DFT results

formula & space group & functional & remark & calculated bandgap energy [eV] & measured \\
\hline
Ca$_3$Ga$_2$Ge$_3$O$_{12}$ & #230 & r2SCAN meta-GGA & - & 3.96 & - \\
GdAgSe2 & I41md & r2SCAN+rVV10 & - & 0.99 & - \\
Zn$_2$SiO$_5$ & #44 & r2SCAN meta-GGA & - & 2.93 & - \\
AgSbF$_6$ & #206 & r2SCAN meta-GGA & - & 2.26 & - \\
CaY$_2$Si$_2$S$_8$ & #9 & r2SCAN meta-GGA & - & 3.11 & - \\
Cs$_2$LiInCl$_6$ & #166 & r2SCAN+rVV10 & - & 4.00 & - \\
BaYCuSe$_3$ & #63 & r2SCAN+rVV10 & - & 1.19 & - \\
SrBiO$_2$(NO$_3$) & #8 & r2SCAN meta-GGA & - & 2.37 & - \\
TbCrO3 & Pnma & r2SCAN+U & 4f levels left out & 2.98 & optical gap 3.27 eV (from a Tauc plot for a direct gap, at an unstated temperature, by diffuse reflectance, on a powder) \\
SrIn & Fdd2 & r2SCAN meta-GGA & - & 0.00 & - \\
Ba$_2$GeO$_4$ & #14 & r2SCAN meta-GGA & - & 4.88 & - \\
Li4Be3(AsO4)3Cl & P-43n & r2SCAN meta-GGA & - & 5.54 & - \\
Li$_2$VF$_6$ & #136 & r2SCAN+U & - & 1.47 & - \\
SnTaO3 & C2 & r2SCAN meta-GGA & - & 0.00 & - \\
W$_3$Te$_4$Se$_2$ & #156 & r2SCAN+rVV10 & - & 0.43 & - \\
CrN & #194 & r2SCAN meta-GGA & - & 0.00 & - \\
PdP3O9 & P-1 & r2SCAN meta-GGA & - & 1.09 & - \\
V(BF$_4$)F & #15 & r2SCAN+U & - & 3.33 & - \\
KLiSe & #129 & r2SCAN meta-GGA & - & 3.22 & - \\
MgCd$_4$Se$_5$ & #160 & r2SCAN+rVV10 & - & 1.28 & - \\
BaCa$_4$Co$_2$N$_4$ & #130 & r2SCAN meta-GGA & - & 0.74 & - \\
TlCdFeF$_6$ & #163 & r2SCAN+U & - & 3.02 & - \\
Ruddlesden-Popper Sr$_3$Fe$_2$O$_7$ & - & r2SCAN meta-GGA & - & 0.00 & - \\
K$_2$Zn$_3$O$_4$ & #15 & r2SCAN meta-GGA & - & 1.99 & - \\
Pb$_2$O$_3$ & #148 & r2SCAN+rVV10 & - & 1.67 & - \\
Ba3TiNb2O9 & P-3m1 & r2SCAN+U & - & 0.00 & - \\
CdAlBiTe & #160 & r2SCAN+rVV10 & - & 0.44 & - \\
RbMnCl3·2H2O & P-1 & r2SCAN+U & - & 4.59 & - \\
Na$_2$SrP$_4$O$_{12}$ & #125 & r2SCAN meta-GGA & - & 6.30 & - \\
La$_6$MnSn$_2$S$_{14}$ & #143 & r2SCAN meta-GGA & - & 1.82 & - \\
AgSbTeO$_6$ & #163 & r2SCAN meta-GGA & - & 0.70 & - \\
Ta2MoSeS5 & Cm & r2SCAN+rVV10 & - & 0.00 & - \\